DFT results

1. MgGeO3 [P21/m]: rev-vdW-DF2 (remark: without LO-TO splitting) highest phonon wavenumber at q = 0 (without LO–TO splitting) 834 1/cm; vs lab value: MgGeO3 (R-3): highest zone-centre phonon 722 cm⁻¹ (powder, Raman and infrared spectroscopy)
2. RbTlPdF3Br [Pm, monoclinic], ε_biax = -1% in the (001) plane: DFT (PBEsol) (remark: without LO-TO splitting) highest phonon wavenumber at q = 0 (without LO–TO splitting) 504 1/cm
3. aluminum orthoniobate (AlNbO4) [I-4m2, tetragonal], I-4m2 symmetry prior to optimization: DFT (r2SCAN) (remark: without LO-TO splitting) highest phonon wavenumber at q = 0 (without LO–TO splitting) 707 1/cm
4. Cd2HgZnTe4 [P3m1]: Stillinger-Weber (force field) (remark: without LO-TO splitting) highest phonon wavenumber at q = 0 (without LO–TO splitting) 261 1/cm